Computed values

According to hybrid DFT (HSE06), MoScO4F (P4/nmm) has an E_f of -2.83 eV per atom.
According to DFT (r2SCAN), RuSr2H6 (Fm-3m) has a magnetization M of 0.00 Bohr magnetons per atom.
At the spin-polarised G0W0@HSE06 (with PBEsol+U's spin-orbit coupling added) level, CrMoO3 (R3c) (start: HSE06) shows a SOC-corrected G₀W₀ bandgap (HSE06 starting point) of 2.60 eV, a conduction-band-edge exchange splitting ΔE_ex (G₀W₀/HSE06 + SOC) of 0.85 eV and an onset of unoccupied d states measured from E_C (G0W0+SOC, HSE06 starting point) of 0.00 eV.
According to r2SCAN+rVV10, WOSe (P312) has a density of 9.61 g/cm^3.
According to DFT (r2SCAN), BeSi2O5 (Pnma) has a magnetization M of 0.00 Bohr magnetons per atom.
At the hybrid DFT (HSE06) level, FeKO2 (R3) shows a calculated direct gap E_g^dir of 3.87 eV, a density of 2.85 g/cm^3 and an energy relative to competing phases of 72 meV atom⁻¹.
According to DFT (r2SCAN), CoFe4Li4As5 (P4/n) has a volume per atom of 16.4 Å³ per atom.
At the DFT (r2SCAN) level, Sn5CoCa2 (I-42d) shows a bulk elastic modulus of 49 GPa.
According to DFT (r2SCAN), FeMnBiBaO5 (P4/nmm) has a calculated direct gap E_g^dir of 1.00 eV.
At the HSE06+D3 level, FeCN3H6S2 (C2/c) shows a magnetization M of 0.00 Bohr magnetons per atom.
At the r2SCAN+U level, ScCu2NaF8 (I422) shows a density of 4.23 g/cm^3 and an energy relative to competing phases of 3 meV atom⁻¹.
According to DFT (r2SCAN), KCl4F5 (I4/m) has a density of 2.17 g/cm^3 and a cohesive energy per atom of 2.00 eV per atom.
According to DFT (r2SCAN), Co2Mn3Si (Fd-3m) has a density of 6.97 g/cm^3, an energy relative to competing phases of 63 meV atom⁻¹, a cohesive energy per atom of 4.26 eV per atom and a N(E_F) of 0.41 per eV per atom.
At the DFT (r2SCAN) level, Cu3Ni2Fe3 (P2/m) shows a shear elastic modulus of 55 GPa and an elastic modulus (E) of 149 GPa.
When SiO2 (P42/mnm) is measured, the optical gap is 8.75 eV (single crystal, 290 K, optical absorption threshold). At the hybrid DFT (HSE06) level, pure-silica chabazite (SiO2) (R-3m) shows a calculated direct gap E_g^dir of 7.56 eV.
According to DFT (r2SCAN), Fe10Mo2Dy (Immm) has a shear elastic modulus of 77 GPa and an elastic modulus (E) of 198 GPa.